Formula, Space group, System, Method, Remark, Result, expt.
Ag₂GeBr₄, Cm, -, derived from a search for surface states (r²SCAN), -, surface-to-bulk band gap ratio (semilocal DFT) 94 %, -
Ru₃B(21̄1̄1) surface, P3̄1m, -, r²SCAN, -, E_surf 1.74 J/m2, -
Hf₂(CN₂)N₂, P3̄m1, -, r²SCAN, -, ρ 8.20 g/cm^3; formation energy with respect to competing phases -41 meV atom⁻¹; cohesive energy of the solid 6.94 eV atom⁻¹, -
Sc₄GeAs₂Te₄, P2/m, -, r²SCAN+rVV10, -, B0 55 GPa, -
Nd₂O₃, Pnma, spin polarization neglected, r²SCAN, 4f levels left out, theoretical smallest direct gap 2.86 eV, "Nd2O3 (Ia-3): optical gap = 4.8 eV (give or take 0.1, at an unstated temperature, by spectroscopic ellipsometry, on an epitaxial film)"
Ba₂SrBeO₄, P3̄c1, -, HSE, -, theoretical energy gap 4.42 eV, -
Au4Ti11N8, R-3m, -, GGA-PBEsol, -, magnetization M 0.00 μB per atom, -
Zn₃V₂O₈, P4₃32, -, r²SCAN+U, -, B0 124 GPa, "Zn3V2O8 (orthorhombic ambient phase, Cmce): bulk modulus = 120 GPa (300 K, high-pressure synchrotron powder XRD)"
Cd₂NbSbO₇, Ima2, -, r²SCAN, -, atomic volume 12.6 Å³ per atom, -
Zn₂VF₆(110) surface, P4₂/mnm, -, r²SCAN+U, -, E_surf 0.64 J/m2, -
Rb₂ZnI₄, P2₁/m, -, "derived from HSE06, and from the study of self-trapping (r²SCAN, with the carrier's self-interaction removed)", -, theoretical band gap Eg less the depth of the STH state 2.33 eV, -
MoZn₃In₈Sn₄Sb₁₅Se(301) surface, Cm, -, r²SCAN+rVV10, -, E_surf 0.56 J/m2, -
kotoite-type Cd₃(BO₃)₂, -, -, DD-r²SCANH with spin-orbit coupling, -, theoretical energy gap 4.62 eV, -
In₂Se₂S, R3m, -, r²SCAN+rVV10, -, B0 35 GPa, -
NaLiPbPt₂Ir₄B₇N₇Te₁₂, P3, -, r²SCAN+rVV10, -, E_exfol 24.7 meV/Å^2, -
RhZr2N2Se2, R-3m, -, r²SCAN, -, enthalpy of formation -1.36 eV atom⁻¹, -